* RbCaTiF6 in Imma: r2SCAN+U spontaneous magnetization 0.081 T
* TlYMo2O8 in P-3m1: r²SCAN effective hole mass parallel to the ab plane 5.0 m_0, effective mass of holes in the c direction 0.85 m_0
* LaCu2GeSi in I4mm: r²SCAN 5d-projected electron count per La site in the occupied bands 2.3, lanthanum 5d band centre (filled states only, Fermi level at zero) -2.77 eV, 4f-projected electron count per La site in the occupied bands 0.2, lanthanum 4f band centre (filled states only, Fermi level at zero) -2.00 eV, 3d-projected electron count per Cu site in the occupied bands 9.7, copper 3d band centre (filled states only, Fermi level at zero) -3.48 eV
* Ag2Co3(P2O7)2 in P-1: r2SCAN+U mean atoms-in-molecules (AIM) charge on Ag 0.73 e, mean atoms-in-molecules (AIM) charge on Co 1.51 e, mean atoms-in-molecules (AIM) charge on P 3.88 e, mean atoms-in-molecules (AIM) charge on O -1.53 e
* KHgCo2Cl8 in P-1: r2SCAN+U+rVV10 Co-site μ_spin magnitude (incl. SOC) 2.66 μ_B
* Cu2AuF6 in C2/c: r2SCAN+U formation energy relative to the convex hull 123 meV/atom, crystallographic density Dx 5.46 g/cm3, formation energy with SOC -1.489 eV/atom
* La2CoNiSi4 in Amm2: r²SCAN magnitude of CQ(Ni) 6.23 MHz, Ni NQR frequency ν_NQR (highest line) 3.40 MHz
* Ca2NiCu3Ge4 in P-4m2: r²SCAN bare Drude plasma energy 5.65 eV, smallest eigenvalue of the unscreened plasma frequency tensor 4.14 eV, energy of the lowest-lying plasmon 14.55 eV, LSPR quality factor −ε′/ε″ (λ = 633 nm) 1.1, solar absorptivity of the opaque material 33 %, VLT (10 nm film) 45 %
* Ti3V3Sb2 in R32: r²SCAN worst-axis ρ0λ 25.4 ×10⁻¹⁶ Ω m²
* BaRhSn in P4/nmm: r²SCAN imaginary dielectric function ε2 (interband only) at 0.5 eV 9.9, imaginary dielectric function ε2 (interband only) at 0.75 eV 9.0, imaginary dielectric function ε2 (interband only) at 1 eV 12, imaginary dielectric function ε2 (interband only) at 1.25 eV 23, imaginary dielectric function ε2 (interband only) at 1.5 eV 24, imaginary dielectric function ε2 (interband only) at 2 eV 10
* VNi3Pd2 in Cmmm: r²SCAN mean Bader atomic volume of vanadium 9.2 Å^3, mean Bader atomic volume of nickel 11.4 Å^3, mean Bader atomic volume of palladium 15.2 Å^3
* KRhH2Cl8 in P-1: HSE06 calculated smallest valence-to-conduction band separation at the same k-point 0.76 eV
* brownmillerite-type Sr2MnAlO5: r2SCAN+U m*_DOS (electrons) 1.7 m_0, Nc at 300 K 5.3e+19 cm⁻³, energy distance to the next-lowest conduction band with the same spin orientation 2.47 eV, effective mass (holes) 4.8 m_0, mdh* 7.9 m_0, valence-band effective DOS at 300 K 5.6e+20 cm⁻³
* AlP2O6F in C2/c: HSE06 calculated smallest valence-to-conduction band separation at the same k-point 8.01 eV, calculated band gap including spin-orbit coupling 7.76 eV
* Sr3Ca2(PO4)3F in P1: r²SCAN electron band mass 0.52 m_0
* Na3AlTe3 in P21/c: r2SCAN+rVV10 mean Bader atomic volume of sodium 10.7 Å^3, mean Bader atomic volume of aluminum 7.8 Å^3, mean Bader atomic volume of tellurium 58.0 Å^3
* NbMoS4 in Pm: r2SCAN+rVV10 band-gap shift per unit pressure -30.4 meV/GPa, calculated V(dE_g/dV) 1.23 eV, calculated dE_g^dir/d ln V 0.73 eV, relative change in magnetic moment per unit volumetric strain, (dM/M)/(dV/V) 2.10, bulk modulus of elasticity 40.5 GPa
* La3Mg3Ru2 in C2/m: r²SCAN shortest La–Ru bond length 2.40 angstrom, shortest Mg–Ru bond length 2.72 angstrom, Mg–Mg nearest-neighbor distance 3.28 angstrom
* DyTmO2(OH)2 in Pm: r²SCAN V/N 11 Å³/atom
* Rb3AgNp2O9 in P-3m1: r²SCAN energy separation between the two highest valence bands 0.00 eV
* Ca2FeIr2 in Immm: r²SCAN V/N 20 Å³/atom
* SrW2O6 in C2/m: r2SCAN+U (remark: One compound that might be among its lowest competing phases, W8O21 (from the Materials Project, space group Pbam, with 116 atoms in its primitive cell), went uncalculated, so the energy above the hull may be too low) formation energy relative to the convex hull 80 meV/atom
* Ag3Au12Al in P4/mmm: r²SCAN V/N 17 Å³/atom
* NiRh2Ir in P4mm: r²SCAN reflectance trough wavelength 390 nm, minimum reflectance of the dip 69 %